PBEsol predicts that Zn4CdMgO6 (Pmm2) has a cell length a of 3.274 Å, a b-axis lattice constant of 9.910 Å and a c lattice constant of 4.616 Å.

PBEsol predicts that N substituting for C (site 6 of 8) in TiSiC2 (P3m1) (1 in 24) has a M_tot per cell of 1 μB and a maximum site-projected spin moment of 0.083 μB.

Experimentally, ZnO (P63mc) has an electron affinity of 4.2 eV (approximate). PBEsol gives rock-salt zinc oxide(110) surface (Fm-3m) (slab thickness = 6.0 Å) an EA of 5.22 eV.

AM05 gives ZrHfBa2SO5 (Imma) (remark: doubtful: it includes the strain energy of another functional's geometry) an enthalpy of mixing ΔH_mix from the P4/mmm end members Ba2HfZrO6 and Ba2HfZrS6 of 56.27 meV per atom.

r²SCAN+rVV10 predicts that Ta substituting for W in NbWSe2Te2 (P-6m2) (1 in 4) (remark: doubtful: it includes the strain energy of another functional's geometry) has a ΔE_sub of -0.79 eV.

PET-OMAD-S (machine-learned potential) gives Al2NP(10-10) surface (R-3m) (slab thickness = 4.6 Å) a specific surface energy of 0.95 J m-2.

optB88-vdW gives ordered K0.5Na0.5H(110) surface (P4/mmm) (slab thickness = 7.7 Å) an EA of 0.97 eV.

PBE gives ordered Hf0.5Zr0.5(10-10) surface (R-3m) (slab thickness = 5.5 Å) a WF of 3.79 eV.

When undoped MnSiN2 (Pna21) is measured, the band gap is 3.5 eV (powder, diffuse reflectance). PBE0 predicts that the Sb_Si defect in MnSiN2 (manganese silicon nitride) (Pna21) (1 out of 8) (remark: doubtful) has a calculated largest Eg near the Fermi energy of 1.720 eV.

When BaO (Fm-3m) is measured, the electron affinity is 0.6 eV (approximate, oxide cathode, photoemission and absorption thresholds). LDA gives the (001) surface of rock-salt BaO (Fm-3m) (5.5 Å film) an EA of 1.32 eV.

SCAN predicts that the v_Co^× defect in L12-ordered Pd3Co (supercell of 32 atoms) (remark: doubtful: the cells may be in different spin or electronic states, so their differences needn't come from the stated change) has a density of states N(E) averaged over approximately EF ± 0.4 eV of 0.946 states/eV per atom, a DOS spin polarization near EF of -49.00 %, a M_tot per cell of 23.54 μB and a maximum site-projected spin moment of 2.348 μB.

PBE predicts that a neutral Sr vacancy in SrPtSi (P213) (24-atom cell, from the pure elements) has a formation energy of 3.06 eV.